Q: What does TPSS give for Sb substituting for Ge in zinc-blende SiGe [F-43m] (1 in 16)?
A: The calculated widest gap near the Fermi level is 0.466 eV and the calculated gap between filled and empty levels is 0.000 eV.
As measured, Si0.5Ge0.5 (alloy, amorphous) has an optical gap of 1.43 eV (film, hydrogenated a-Si,Ge:H, about 50 at.% Ge, magnetron sputtered, Tauc plot).

Task: estimate the LDA result for a neutral N vacancy (site 3 of 5) in In2Ga3N5 [Cm] (30-atom cell).
Answer: calculated widest gap near the Fermi level 0.769 eV and calculated gap between filled and empty levels 0.000 eV
Measurements on In2Ga3N5 (alloy, P63mc) find a band gap of 2.05 eV (film, optical transmission).

Q: What does HSEsol give for a $\mathrm{V_{Mg}}$[0] center in wurtzite MgTe [#186] (36-atom supercell)?
A: The calculated widest gap near the Fermi level is 2.478 eV, the net spin moment of the cell is 2 μB and the largest spin moment on one atom is 0.294 μB.
Experiment gives undoped MgTe (β, wurtzite, P63mc) a band gap of 3.49 eV (direct).

Task: estimate the HSE06 result for InAl$_3$N$_4$ [#8].
Answer: calculated widest gap near the Fermi level 3.516 eV and calculated gap between filled and empty levels 3.516 eV

Task: estimate the optB88-vdW result for SnZnSSe [#160].
Answer: calculated widest gap near the Fermi level 0.937 eV and calculated gap between filled and empty levels 0.937 eV

Q: What does HSEsol give for MgCd3HgTe5 [Imm2]?
A: The calculated widest gap near the Fermi level is 1.164 eV and the calculated gap between filled and empty levels is 1.164 eV.

Task: estimate the PBE result for Ge$_2$Si [#2].
Answer: calculated widest gap near the Fermi level 0.324 eV and calculated gap between filled and empty levels 0.324 eV

Task: estimate the HSE06 result for tetragonal SrC2 [I4/mmm].
Answer: calculated widest gap near the Fermi level 2.956 eV and calculated gap between filled and empty levels 2.956 eV

Q: What does PBEsol give for platinum substituting for gold (site 2 of 2) in monoclinic KAuCl4 [P2_1/c, #14] (1 in 4)?
A: The calculated widest gap near the Fermi level is 1.017 eV and the calculated gap between filled and empty levels is 0.000 eV.

Task: estimate the vdW-DF-cx result for Ga$_2$SeS [#187].
Answer: calculated widest gap near the Fermi level 1.245 eV and calculated gap between filled and empty levels 1.245 eV

Q: What does HSE06@PBE give for Na$_3$Cl$_2$Br [#187]?
A: The calculated widest gap near the Fermi level is 4.987 eV and the calculated gap between filled and empty levels is 4.987 eV.

Q: What does HSE06@PBE give for a $\mathrm{V_{Te}}$[0] center (site 1 of 3) in Zn$_2$SeTe [#6] (24-atom supercell)?
A: The calculated widest gap near the Fermi level is 1.555 eV and the calculated gap between filled and empty levels is 1.555 eV.
Measurements on undoped ZnSe0.5Te0.5 (alloy, F-43m) find a band gap of 2.3 eV.